DFT results

compound & space group & system & theory & remark & result & experiment \\
\hline
Na3LiS4 & P-6m2 & -3% uniaxial strain along [0001] & GW (G0W0@PBE) & - & calculated band gap 2.95 eV & - \\
SiC (silicon carbide) & C2/m & - & PBEsol & - & lattice constant a 13.62 Å; lattice constant b 2.804 Å; lattice constant c 11.00 Å; density 3.086 g/cm³; mean distance to the nearest neighbour 1.772 Å; β of the conventional cell 124.7 ° & SiC (4-layer polytype, P63mc): density = 3.18 g/cm³ (ceramic, sintered, mixed 4H/6H, powder with 0.38 wt% O) \\
In3P2As & P3m1 & - & PET-OMat-S (machine-learned potential) & - & lowest optical phonon at the zone centre (negative if imaginary) 42.74 cm⁻¹ & - \\
B2 sodium iodide & - & - & r2SCANh & - & calculated smallest direct gap 3.824 eV & NaI (Fm-3m): band gap = 5.9 eV (at an uncertain temperature) \\
CoAs & Pnma & - & PBEsol & - & volume 12.9 Å³ per atom & volume = 13.52 Å³/atom (diffraction) \\
CoRu & Pm-3m & - & RPBE & without LO-TO splitting & highest zone-center phonon 194 cm⁻¹ & - \\
ZrS2 (zirconium(IV) sulfide) & P21/c & - & LDA & - & energy relative to the Fm-3m structure -230.8 meV/atom & - \\
RbYCr2O6 & P4/mmm & -1.2% uniaxial strain along [100] & HSEsol & - & largest spin moment on one atom 1.801 μB & - \\
chalcopyrite copper gallium selenide & - & under 4 GPa & SevenNet-l3i5 (machine-learned potential) & - & volume 21.3 Å³ per atom & CuGaSe2 (I-42d) at ambient pressure: volume = 21.76 Å³/atom (293 K, diffraction) \\
rock salt niobium(IV) carbide & Fm-3m & - & SCAN & doubtful: it includes the strain energy of another functional's geometry & formation energy -0.65 eV per atom & formation enthalpy = -33.2 kcal/mol (298 K) \\
GeSi3 & Fmm2 & -1% uniaxial strain along [001] & PBEsol & - & lowest optical phonon at the zone centre (negative if imaginary) 112.2 cm⁻¹ & - \\
W3MoGe3Si5 & P4mm & biaxially strained by -1.2% in the (001) plane & PBEsol & - & strain normal to the (001) plane 0.572 % & - \\
PdNi & P-3m1 & - & EAM (force field) & - & volume 13.2 Å³ per atom & - \\
SnSi2 & P6/mmm & - & LDA & - & density of states within about 0.2 eV of the Fermi level 0.548 states/eV per atom; mean Fermi velocity 10.77 10⁵ m/s; energy relative to the P-3m1 structure 285.1 meV/atom & - \\
CeP & Fm-3m & - & PBEsol & doubtful & density of states within about 0.2 eV of the Fermi level 2.088 states/eV per atom; spin polarisation near the Fermi level 43.27 % & - \\
InGaAl4N6 & Cm & - & PBEsol & - & volume 11.4 Å³ per atom & - \\
Cu4AuAgSn4 & Pm & - & vdW-DF-cx & - & density of states within about 0.2 eV of the Fermi level 0.349 states/eV per atom & - \\
WMoGe2Si2 & P4mm & - & MACE-MPA-0 (machine-learned potential) & - & formation energy -0.22 eV per atom & - \\
Ni4FeRu3 & R-3m & - & PBE & - & magnetic moment 0.55 μB per atom & - \\
alpha-sodium metaaluminate & - & +0.5% [1-100] uniaxial strain & PBEsol & - & calculated smallest direct gap 4.899 eV & - \\
AuZnAl & F-43m & - & PBEsol & - & formation energy -0.29 eV per atom & - \\
PtSi (platinum silicide) & F-43m & under 12 GPa & LDA & - & volume 17.7 Å³ per atom & PtSi (Pnma) at ambient pressure: volume = 14.95 Å³/atom (diffraction) \\
monoclinic InGaO3 & - & -0.5% [010] uniaxial strain & PBEsol & - & volume 12.4 Å³ per atom & unstrained InGaO3 (P63/mmc): volume = 11.42 Å³/atom (diffraction) \\
CdAl2SnO6 & P-6m2 & under 9 GPa & r2SCAN & - & density of states within about 0.2 eV of the Fermi level 0.098 states/eV per atom & - \\